Volume: theory against experiment

NiSe2 (Pa-3). Calculations give 17.34 Å³/atom with MACE-MPA-0 (machine-learned potential), 17 Å³/atom with r2SCAN+rVV10, 18.17 Å³/atom with rVV10, 17.52 Å³/atom with PET-OMat-S (machine-learned potential), 16.51 Å³/atom with PET-OMAD-S (machine-learned potential), 16.07 Å³/atom with DFT (LDA), 17.45 Å³/atom with DFT (PBE) and 16.53 Å³/atom with DFT (PBEsol). Measurements give 17.65 Å³/atom (diffraction) and 17.67 Å³/atom (diffraction).

K4Li2TiGe4O13 (P4nc). Calculations give 14.45 Å³/atom with DFT (r2SCAN). Experiment gives 14.52 Å³/atom (293 K, diffraction).

BaHo2CoO5 (Pnma). Calculations give 13.59 Å³/atom with r2SCAN+U. Measurements give 13.75 Å³/atom (diffraction).

B20 PdGa. Calculations give 14.8 Å³/atom with PBE0, 14.12 Å³/atom with DFT (LDA), 14.81 Å³/atom with hybrid DFT (HSE06), 15.26 Å³/atom with PET-OMat-S (machine-learned potential), 14.53 Å³/atom with DFT (PBEsol), 15.68 Å³/atom with RPBE, 14.75 Å³/atom with DFT (r2SCAN) and 14.08 Å³/atom with HSE06+D3. Measurements give 14.68 Å³/atom (295 K, diffraction).

C3H8CoN2O6 (P212121). Calculations give 9.9 Å³/atom with r2SCAN+U+rVV10. In the lab it is 10.03 Å³/atom (110 K, diffraction), 10.05 Å³/atom (200 K, diffraction) and 10.09 Å³/atom (290 K, diffraction).

C4H12Cu3Mo2N2O10 (P-1). Calculations give 8.86 Å³/atom with r2SCAN+U+rVV10. Experiment gives 9.09 Å³/atom (150 K, diffraction).

Sm2Pd2Pb (P4/mbm). Calculations give 23.34 Å³/atom with DFT (r2SCAN). Experiment gives 22.91 Å³/atom (diffraction).

C6H8N2O6 (C2/c). Calculations give 8.56 Å³/atom with r2SCAN+rVV10. Experiment gives 9.18 Å³/atom (123 K, diffraction).

Sr3GaSb3 (P21/c). Calculations give 33.59 Å³/atom with r2SCAN+rVV10. In the lab it is 33.64 Å³/atom (diffraction).

RbAgHfTe3 (P21/m). Calculations give 32.98 Å³/atom with DFT (r2SCAN), 32.93 Å³/atom with r2SCANh, 33.64 Å³/atom with PET-OMat-S (machine-learned potential), 31.2 Å³/atom with DFT (PBEsol), 31.77 Å³/atom with r2SCAN+rVV10, 33.56 Å³/atom with DFT (PBE), 30.59 Å³/atom with MACE-MPA-0+D3(BJ) (machine-learned potential) and 33.16 Å³/atom with hybrid DFT (HSE06). In the lab it is 31.51 Å³/atom (diffraction).

NaHSeO4 (P21/c). Calculations give 12.8 Å³/atom with DFT (r2SCAN), 13.04 Å³/atom with SevenNet-0+D3(BJ) (machine-learned potential), 13.25 Å³/atom with MACE-MPA-0+D3(BJ) (machine-learned potential), 13.89 Å³/atom with DFT (PBE) and 14.02 Å³/atom with MACE-MPA-0 (machine-learned potential). Measurements give 13.01 Å³/atom (diffraction).

HoPdTl (P-62m). Calculations give 21.72 Å³/atom with DFT (r2SCAN). Experiment gives 21.38 Å³/atom (diffraction).

MoSb2O6 (P-1). Calculations give 13.93 Å³/atom with r2SCAN+rVV10, 14.28 Å³/atom with r2SCANh and 14.34 Å³/atom with DFT (r2SCAN). Experiment gives 14.05 Å³/atom (diffraction) and 14.04 Å³/atom (diffraction).

C4H6N2O (C2/c). Calculations give 8.68 Å³/atom with r2SCAN+rVV10. In the lab it is 9.17 Å³/atom (100 K, diffraction).

MoI2 (Cmce). Calculations give 37.31 Å³/atom with PET-OMATPES (a learned potential that was trained on r2SCAN), at its own relaxed structure and not DFT's, 32.87 Å³/atom with DFT (LDA), 35.38 Å³/atom with optB88-vdW, 35.44 Å³/atom with DFT (PBEsol), 34.45 Å³/atom with vdW-DF3-opt2, 37.99 Å³/atom with MS2, 37.34 Å³/atom with PET-MAD (a learned potential that was trained on r2SCAN), at its own relaxed structure and not DFT's and 37.92 Å³/atom with DFT (r2SCAN). Experiment gives 34.64 Å³/atom (diffraction).

K4Nb8SiO18(PO4)4 (P-4m2). Calculations give 14.17 Å³/atom with DFT (r2SCAN). Experiment gives 14.14 Å³/atom (diffraction).